Simulation summary

1. zinc oxide, ε = +1.6% along [11̄00], all other strain components zero: GGA-PBE (remark: without LO-TO splitting) top optical phonon 497 cm-1; vs experimental value: ZnO (P63mc): highest zone-centre phonon 552 cm⁻¹ (the silent B1 mode, at 10 K, by inelastic neutron scattering, on a single crystal)
2. Ba2FeNbO6 [P4/mmm], +1.5% biaxial strain in the (001) plane: LDA+U (remark: not the ground state) volume 13.3 Å³/atom
3. ScMgKN₂ [P4̄m2], under uniaxial strain of +0.8% in the [001] direction: AM05 (remark: without LO-TO splitting) top optical phonon 507 cm-1
4. tetragonal zirconia: HSEsol calculated band gap 5.66 eV; vs experimental value: band gap 5.8 eV (tetragonal)
5. SnSiSe₄ [C2], -4.5% (010) biaxial strain: GGA-PBEsol longest distance from Si to its first shell of neighbours 2.300 Å, strain normal to the (010) plane 3.309 %
6. Ir₂NbTa [P4/mmm], +1.6% (001) biaxial strain: GGA-PBEsol density of states within about 0.2 eV of the Fermi level 0.796 states/eV per atom, energy relative to the unstrained cell 11.03 meV/atom, mean in-plane stress, positive in tension 7.103 GPa
7. Zn₄GeSi₃N₈ [P4̄]: LDA (remark: doubtful) hole mass (harmonic mean over directions) 0.744 m_e
8. Zr3Cd [Pm-3m], on the lattice of Zr3Al: GGA-PBE mean distance to the nearest neighbour 3.098 Å, mean distance from the Cd site to its 12 nearest neighbours 3.098 Å
9. Cd2Hg2SeTe3 [Cm], +1.12% shear strain between [100] and [010]: PET-MAD-S 1.6+D3(BJ) (machine-learned potential) energy relative to the unstrained cell 0.138 meV/atom, shear stress 0.113 GPa
10. Mo₄S₇Se [Cm]: GGA-PBE (remark: doubtful) mean electron mass 0.57 m_e
11. ZnAl2S4 [Fd-3m], +0.8% uniaxial strain along [110]: HSE06@PBE calculated band gap 3.35 eV; vs experimental value: unstrained ZnAl2S4 (Fd-3m): band gap 3.5 eV (single crystal, 300 K, optical absorption edge)
12. MnMgO₃ ilmenite: PBE+U energy of formation -2.38 eV/atom
13. Cu₂GeP₂Cl₂ [Fmm2]: GGA-PBE volume 21.2 Å³/atom
14. anticotunnite sodium sulfide: r²SCAN calculated smallest direct gap 2.940 eV
15. ScInN2 [Cm]: LDA density 5.469 g/cm³, mean distance to the nearest neighbour 2.091 Å, lattice constant a 12.31 Å, lattice constant b 3.517 Å, lattice constant c 8.077 Å, β of the conventional cell 101.9 °
16. ZrHfSe₄, 2D slab, uniaxial strain ε_xx = +3%, x ∥ shortest lattice vector: HSE electron affinity 4.88 eV
17. NbScSr₂O₆ [P4/mmm]: GGA-PBEsol lattice constant a 4.025 Å, lattice constant c 8.097 Å, density 5.180 g/cm³, mean distance to the nearest neighbour 2.124 Å
18. SnSi₃C₂Ge₂ [P3m1]: PET-OMat-S (machine-learned potential) volume 17.3 Å³/atom
19. cubic zirconium nitride, at 2.5 GPa: GGA-PBEsol (remark: without LO-TO splitting) top optical phonon 509 cm-1
20. indium niobate [P2₁/c]: r²SCAN calculated smallest direct gap 2.812 eV
21. WMoSi4 [P2]: GGA-PBEsol volume 13.3 Å³/atom
22. rock salt aluminum nitride, at 3 GPa: r²SCAN volume 8.2 Å³/atom; vs experimental value: AlN (P63mc) at ambient pressure: volume 10.43 Å³/atom (diffraction)
23. Ba2GaVO6 [Fm-3m]: PBE+U energy of formation -2.73 eV/atom
24. In₂Ba₃O₆ [I4/mmm]: GGA-PBEsol lattice constant a 4.192 Å, lattice constant c 21.49 Å, density 6.487 g/cm³, mean distance to the nearest neighbour 2.245 Å; vs experimental value: a = 4.192, c = 21.689 Å (diffraction)
25. germanium carbide [P6₃/mmc]: vdW-DF-cx (remark: doubtful: it includes the strain energy of another functional's geometry) energy relative to the Imm2 structure 443.3 meV/atom
26. MoTiN₂ [P6̄m2]: GGA-PBEsol volume 9.5 Å³/atom
27. GeSi₃C₄ [R3m]: GGA-PBEsol energy of formation 0.57 eV/atom
28. PbBaO₂S [P4/mmm], at 1.5 GPa: revTPSS (remark: doubtful) density of states within about 0.2 eV of the Fermi level 0.239 states/eV per atom
29. L12 FeNi₃: MEAM (force field) volume 11.2 Å³/atom; vs experimental value: volume 11.14 Å³/atom (diffraction)
30. PtSe2, sheet: GGA-PBEsol (remark: without LO-TO splitting) top optical phonon 231 cm-1
31. Ge₃Sn [P4̄m2], under uniaxial strain of -2.4% in the [110] direction: TPSS volume 26.4 Å³/atom
32. Ti₂NbHfO₈ [Cmm2]: PBE+U largest spin moment on one atom 0.599 μB